Computed values

GaHCl (I4/mmm, no. 139) | PBEsol (remark: without LO-TO splitting) | top zone-centre optical mode: 4154 1/cm
Pt2SnHfSe8 (P2/m, no. 10), -2.4% uniaxial strain along [100] | r²SCAN+D3(BJ) (remark: without LO-TO splitting) | top zone-centre optical mode: 249 1/cm
Pb5SSe4 (R3m, no. 160), on the lattice of Hg5SSe4 | PBEsol (remark: without LO-TO splitting) | top zone-centre optical mode: 242 1/cm
WAlScO6 (P-31c, no. 163) | PBEsol (remark: without LO-TO splitting) | top zone-centre optical mode: 811 1/cm
Mo4W5 (P-3m1) | EAM (force field) (remark: without LO-TO splitting) | top zone-centre optical mode: 257 1/cm
MgZn3S2Te2 (C2), -0.8% uniaxial strain along [100] | PET-OMat-S (machine-learned potential) (remark: without LO-TO splitting) | top zone-centre optical mode: 334 1/cm
Cd2ZnLa3 (P4/mmm, no. 123) | HSE06 (remark: without LO-TO splitting) | top zone-centre optical mode: 113 1/cm
Ir2BaSb2 (I4/mmm, no. 139) | HSE06 (remark: without LO-TO splitting) | top zone-centre optical mode: 209 1/cm
NiRuSc2 (P4/mmm, no. 123) | PBEsol (remark: without LO-TO splitting) | top zone-centre optical mode: 330 1/cm
SnAg4Au (C2/m, no. 12) | PBEsol (remark: without LO-TO splitting) | top zone-centre optical mode: 154 1/cm
Pt2Mo (Immm, no. 71), -3% uniaxial strain along [010] | MEAM (force field) (remark: without LO-TO splitting) | top zone-centre optical mode: 224 1/cm
Ru3Cu2Al5 (P2/m) | MACE-MPA-0 (machine-learned potential) (remark: without LO-TO splitting) | top zone-centre optical mode: 380 1/cm
GaInS2 (R3m, no. 160), -0.5% uniaxial strain along [0001] | PET-OMat-S+D3(BJ) (machine-learned potential) (remark: without LO-TO splitting) | top zone-centre optical mode: 330 1/cm
Al2Sc4CN (P-3m1, no. 164) | PET-MAD-S 1.6 (machine-learned potential) (remark: without LO-TO splitting) | top zone-centre optical mode: 569 1/cm
3R-MoSSe (R3m), at 2 GPa | GFN1-xTB (tight binding) (remark: doubtful: it relaxed to a cell whose proportions differ from the given one's by over 8%; without LO-TO splitting) | top zone-centre optical mode: 366 1/cm [lab value: MoSSe (Janus 2H-type monolayer, P3m1): highest zone-centre phonon = 444 cm⁻¹ (monolayer, 10 K, Raman)]
Cd2Si (Fm-3m, no. 225) | HSE06 (remark: without LO-TO splitting) | top zone-centre optical mode: 177 1/cm
AlGaSrTe4 (P4/nbm, no. 125), on the lattice of BaGaAlTe4 | PBEsol (remark: without LO-TO splitting) | top zone-centre optical mode: 314 1/cm
Al2GaIn3P6 (P3m1, no. 156) | PBEsol (remark: without LO-TO splitting) | top zone-centre optical mode: 445 1/cm
CaZnGa2Al (I-4m2), +3% biaxial strain in the (001) plane, other dimensions held | HSE06 (remark: without LO-TO splitting) | top zone-centre optical mode: 255 1/cm
Sc3Cu2Zn (P4/mmm) | HSE06 (remark: without LO-TO splitting) | top zone-centre optical mode: 236 1/cm
Ag4Rh (I4/m, no. 87) | PET-OMat-S (machine-learned potential) (remark: without LO-TO splitting) | top zone-centre optical mode: 164 1/cm
h-BN (P6_3/mmc, no. 194), +3% shear strain between [0001] and [1-100] | r²SCAN+rVV10 (remark: doubtful: the differences between the cells may be largely numerical noise or rounding; without LO-TO splitting) | top zone-centre optical mode: 1371 1/cm [lab value: unstrained BN (hexagonal, AA' stacking, P63/mmc): highest zone-centre phonon = 1366 cm⁻¹ (Raman spectroscopy)]
NaRbTeCl6 (P312, no. 149), -1.2% uniaxial strain along [1-100] | r²SCAN+D3(BJ) (remark: without LO-TO splitting) | top zone-centre optical mode: 282 1/cm
Sn2Ru2LaY (P4mm, no. 99) | PBEsol (remark: without LO-TO splitting) | top zone-centre optical mode: 215 1/cm